First-principles data

Within r2SCAN+rVV10, monoclinic Cs2 I6 Na1 Sb1 [P2_1/c, no. 14] is found to have a mean atomic volume of 43.8 Å³/atom.

Within VASP (PBEsol with hybrid band edges), a crystal of GeO2 with indium doping of 10^15 per cm³, thermally annealed at 800 °C following 1000 °C growth at anion share 0.9 under hydrogen at 10^−0.5 bar (remark: hydrogen from H2 or its compound with the anion, whichever gives it the lower chemical potential) is found to have an acceptor binding energy of 0.112 eV.

wulfenite (lead molybdate) [I4_1/a, no. 88] was studied in DFT (r2SCAN), where its self-trapped hole (STH) binding energy equals 0.20 eV and its position of the hole polaron level relative to the valence band edge equals 1.02 eV.

Within our DFT code (r2SCAN), a contact with 3 atomic layers of ZnS sandwiched between Ag and GaP(110) is found to have an electron barrier height of 1.53 eV.

Nb-doped MoTe2 (10^20.51 cm⁻³) grown at 800 °C with an anion share of 0.7 was studied in our DFT code (r2SCAN) (remark: an upper limit), where its compensating charge density (log10 of the value in cm⁻³) equals 12.

tetragonal Al1 F6 Tl1 [P4_2/m, no. 84] was studied in hybrid DFT (HSE06), where its computed energy band gap equals 4.33 eV.

tetragonal Hg1 K2 O2 [I4/mmm, no. 139] was studied in r2SCAN+rVV10, where its mean atomic volume equals 20.6 Å³/atom. In the lab, it shows a volume of 21.47 Å³/atom (diffraction).

Within r2SCAN+rVV10, cubic Ir1 Sn1 Y2 [Fm-3m, no. 225] is found to have a mean atomic volume of 22.9 Å³/atom.

Within RPBE, a (001) slab of tetragonal Cu1 Fe2 Pd1 Sb2 [P4mm, no. 99] is found to have a hydrogen adsorption energy calculated with the RPBE functional of 0.56 eV, a DFT-RPBE CO adsorption energy of -0.45 eV and a RPBE-calculated ΔE_ads(H) − ΔE_ads(CO) of 1.01 eV.

Within r2SCAN+D4, tetragonal thorium oxyselenide [P4/nmm, no. 129] is found to have a density ρ of 9.50 g/cm³ and an energy above the convex hull of competing phases of -103 meV per atom. Measurements on it find a density of 9.49 g/cm³ (PbFCl type, X-ray density, X-ray diffraction).

Within VASP (PBE, rigid bands), CH3|Si1Ge2Si1|CH3 at +1% strain with 19×10¹² electrons per cm² is found to have a band gap change due to the Stark effect of -43 meV, a V_G of 3.37 V and a capacitive effective thickness of 1.76 nm.

ZrTeSe [P3m1] was studied in optB86b-vdW, where its mean atomic volume equals 27.6 Å³/atom.